Simulation summary

With HSE06 hybrid DFT, we obtain for caesium selenite (Cs₂SeO₃) [P3̄m1] a theoretical band gap of 5.53 eV.

With r2SCAN meta-GGA, we obtain for a nanosheet of TlCrO₂Cl₂ [Pmm2] (1 layer) a net moment of 0.50 μB per atom.

With DFT (PBEsol), we obtain for Scᵢ⁰ in MgSc₂MoO₆ [R3] (40-atom cell, from the pure elements) a defect formation energy of -1.17 eV.

Calculations on P_Cu⁰ (site 2 of 2) in Y₂Cu₂P₃ [P1̄] (28-atom cell) with r2SCAN+SOC (remark: doubtful: the average over energy may be far from the value at the Fermi level itself, and can even change the other way) yield a density of states within about 0.4 eV of the Fermi level of 0.198 states/eV per atom.

Calculations on Vac_Y⁰ (next to 3 Al, 1 Ga and 7 Y) in Y₈GaAl₂ [P1̄] (33-atom cell) with r2SCAN meta-GGA yield a density of states within about 0.4 eV of the Fermi level of 0.971 states/eV per atom.

With HSE06 hybrid DFT, we obtain for Ga2Al3P5 [C2] a theoretical band gap of 2.30 eV.

Calculations on a film with its surfaces parallel to the (010) planes of BeHg₄Te₅ (about 9 Å thick (on the ordered crystal's own axes)) with r2SCAN meta-GGA yield an electron affinity of 3.99 eV.

Calculations on a film with its surfaces parallel to the (010) planes of Au₂Zn₂Al (about 14 Å thick (on the ordered crystal's own axes), with Ni for the outermost Au) with HSE06 hybrid DFT yield a theoretical band gap of 0.00 eV.

With r2SCAN+SOC, we obtain for the (100) surface plane of HfZrNb₂Sn₂ [I4mm] (4.0 Å film) (remark: doubtful: it includes the strain energy of another functional's geometry) a surface energy of 1.97 J/m².

With PBEsol+DMFT, we obtain for Vac_Ta⁰ (next to 12 Mn and 4 Ta) in TaMn₃ [P3m1] (36-atom cell) (remark: not the ground state) a largest lasting moment of a d shell in the paramagnet of 3.366 μB and a largest instantaneous moment of a d shell of 3.580 μB.

Calculations on La₂Ir₄GaSi₃ [P4̄m2] with r2SCAN meta-GGA yield a lattice constant a of 4.206 Å and a lattice constant c of 10.09 Å.

With optB88-vdW, we obtain for Ti₅Au₂Al [I4/mmm] a density of states within about 0.2 eV of the Fermi level of 0.938 states/eV per atom.

Calculations on Si_P in BaNbP₂O₈ [P3̄m1] (1 in 6) with HISS yield a density of states within about 0.4 eV of the Fermi level of 0.189 states/eV per atom.

Calculations on La₃NiCu₃ [C2/m] with HSE06 hybrid DFT yield a density of states within about 0.4 eV of the Fermi level of 0.573 states/eV per atom.

With r2SCAN meta-GGA, we obtain for Vac_Ge⁰ (site 1 of 3) in SiGe [P6₃mc] (36-atom cell) a mean outward shift of the defect site's first shell of neighbours of -0.217 Å and a largest shift of a host atom of 0.275 Å.

With DFT (PBEsol), we obtain for lithium gallium disulfide (LiGaS₂) [I4̄2d] a volume of 20.1 Å³ per atom. When LiGaS2 (Pna21) is measured, the volume is 20.01 Å³/atom (diffraction).

With HSE06 hybrid DFT, we obtain for Bᵢ⁰ in V₄AlSe₈ [F4̄3m] (26-atom cell) (remark: doubtful) a net spin moment of the cell of 7 μB and a largest spin moment on one atom of 2.059 μB.

With DFT-LDA, we obtain for a neutral Ga-on-Mg antisite in MgV4GaC2 [P-6m2] (32-atom cell) a density of states within about 0.4 eV of the Fermi level of 0.592 states/eV per atom.

With r2SCAN meta-GGA, we obtain for Ti6Si2CN2 [C2] a volume of 13.1 Å³ per atom.

With DFT (PBEsol), we obtain for Vac_Al⁰ in Sr₃Al₂SnO₉ [P3̄m1] (45-atom cell, from the pure elements) a defect formation energy of 13.21 eV.

Calculations on the (101) surface plane of Hf₃Si₂ [P4/mbm] (8.0 Å film) with r2SCAN meta-GGA yield a work function of 3.76 eV.

Calculations on Co_Ni⁰ (site 3 of 3) in Fe₂CoNi₅ [Pbam] (32-atom cell, from the pure elements) with MACE-MPA-0 (machine-learned potential) yield a defect formation energy of 0.14 eV.

With HSEsol, we obtain for MgZn4S4Se [Imm2] a theoretical smallest direct gap of 2.951 eV.

With r2SCAN meta-GGA, we obtain for W substituting for Sc in thortveitite-type Sc2Ge2O7 [C2/m] (1 in 8) (remark: doubtful: two programs disagree under PBEsol) a largest spin moment on one atom of 1.662 μB.

Calculations on the (010) surface plane of BeCdHgTe₃ [Cm] (4.3 Å film) with HSE06 hybrid DFT yield a theoretical band gap of 2.64 eV.

Calculations on the (001) surface plane of Sc₂TiMnSi₂ [P4̄m2] (21.1 Å film) with r2SCAN meta-GGA (remark: doubtful) yield a net moment of 0.23 μB per atom.

Calculations on Al₇SiP₆As₂ [Imm2] (far pair) with SCAN+rVV10 (remark: doubtful: it includes the strain energy of another functional's geometry) yield an interaction energy of the pair (negative for attraction) of 0.021 eV.

With DFT (PBEsol), we obtain for SrCa₂Pd₂ [P4/mbm] a lowest optical phonon at the zone centre (negative if imaginary) of 58.80 cm⁻¹.

With HSE06 hybrid DFT, we obtain for La_Sr in SrPtPd₂As [C2/m] (1 in 6) (remark: doubtful: it includes the strain energy of another functional's geometry) a substitution energy of -1.22 eV.

Calculations on Be₂Hg₈Se₆Te₃S [C2] with HSE06 hybrid DFT (remark: doubtful: it includes the strain energy of another functional's geometry) yield an energy of mixing from BeHg4Se3Te2 and BeHg4Se3S2 in the Imm2 structure of 7.004 meV/atom.

With BLYP, we obtain for BaV2P4O14 [P-1] a largest spin moment on one atom of 1.781 μB.

With r2SCAN meta-GGA, we obtain for Mo_In in thortveitite-type indium pyrosilicate (1 in 6) a substitution energy of 0.87 eV.